According to r2SCAN, Cu<sub>2</sub>TiAl (space group #194) has an average volume per atom of 13.8 Å^3/atom. In experiments on Cu2TiAl (Fm-3m), the volume is 13.66 Å³/atom (diffraction). At the r2SCAN level, Ca<sub>2</sub>Ir<sub>4</sub>CuGe<sub>3</sub> (space group #115) shows an average volume per atom of 17.6 Å^3/atom. At the r2SCAN level, RhPd<sub>6</sub>Zn<sub>5</sub> (space group #65) shows an average volume per atom of 14.1 Å^3/atom. According to r²SCAN+rVV10, C14H10F2N2O2 (space group P21/c) has an average volume per atom of 9.4 Å^3/atom. At the r²SCAN+rVV10 level, SrPdSb3 (space group Pbcm) shows an average volume per atom of 26.5 Å^3/atom. At the r2SCAN level, PdAu2Bi (space group Pmmn) shows an average volume per atom of 19.8 Å^3/atom. According to r2SCAN, Sc<sub>5</sub>PtIn<sub>4</sub> (space group #123) has an average volume per atom of 21.5 Å^3/atom. According to r2SCAN, Nb2Fe21B6 (space group Fm-3m) has an average volume per atom of 10.6 Å^3/atom. At the r2SCAN level, Ho2Au5F21 (space group P-1) shows an average volume per atom of 14.8 Å^3/atom. When it is measured, the volume is 15.14 Å³/atom (diffraction). At the r2SCAN level, P<sub>2</sub>Te<sub>3</sub>O<sub>11</sub> (space group #14) shows an average volume per atom of 14.1 Å^3/atom. Experiment gives it a volume of 13.78 Å³/atom (diffraction). At the r²SCAN+U level, ZnCoF<sub>5</sub> (space group #14) shows an average volume per atom of 11.9 Å^3/atom. According to r²SCAN+rVV10, InHF (space group #12) has an average volume per atom of 15.5 Å^3/atom. At the r2SCAN level, Fe<sub>3</sub>Rh<sub>12</sub>Ga (space group #123) shows an average volume per atom of 13.5 Å^3/atom. According to r2SCAN, HfNbRh6 (space group P4/mmm) has an average volume per atom of 14.7 Å^3/atom. At the r²SCAN+U level, FeAu<sub>2</sub>ScO<sub>6</sub> (space group #15) shows an average volume per atom of 12.3 Å^3/atom. At the r2SCAN level, RbBe<sub>2</sub>B<sub>2</sub>O<sub>4</sub>(BO<sub>3</sub>) (space group #31) shows an average volume per atom of 11.5 Å^3/atom. In the lab, it shows a volume of 11.51 Å³/atom (293 K, diffraction). At the r2SCAN level, LiTi<sub>2</sub>CoIr<sub>2</sub>Al<sub>2</sub> (space group #115) shows an average volume per atom of 13.7 Å^3/atom. According to r²SCAN+rVV10, Na2USe4 (space group Cmmm) has an average volume per atom of 28.9 Å^3/atom. According to r2SCAN, Y<sub>12</sub>Ni<sub>6</sub>Bi (space group #204) has an average volume per atom of 24.6 Å^3/atom. According to r2SCAN, Co<sub>2</sub>Ni (space group #63) has an average volume per atom of 10.6 Å^3/atom. According to r2SCAN, Co2Ni9Ga (space group P4/mmm) has an average volume per atom of 10.8 Å^3/atom. According to r2SCAN, MgAg<sub>7</sub>In<sub>2</sub>Sn<sub>2</sub> (space group #139) has an average volume per atom of 20.7 Å^3/atom. According to r2SCAN, Pt<sub>4</sub>AgBi (space group #216) has an average volume per atom of 18.1 Å^3/atom. According to r2SCAN, AcHg<sub>2</sub>F<sub>8</sub> (space group #97) has an average volume per atom of 17.4 Å^3/atom.